Computed values

PET-OMat-S (machine-learned potential) gives BiCo2O6 (#162) a B_0 of 123 GPa.

PET-OMat-S (machine-learned potential) predicts that CoRuAcO6 (#162) has a B_0 of 106 GPa.

DFT-PBEsol predicts that SnAu2Ni5 (#139) has a B_0 of 194 GPa.

HISS gives Ti5Sn (Cmmm) a B_0 of 124 GPa.

r2SCAN+rVV10 predicts that TiSCl (#12) has a B_0 of 34 GPa.

PET-OMat-S (machine-learned potential) gives GaSbO4 (#30) a B_0 of 178 GPa.

BEEF-vdW gives AlPd3 (#221) a B_0 of 150 GPa.

DFT-PBEsol predicts that rock-salt YTe (Fm-3m) has a B_0 of 69 GPa. Experimentally, it has a bulk modulus of 67 GPa (powder, high-pressure energy-dispersive XRD).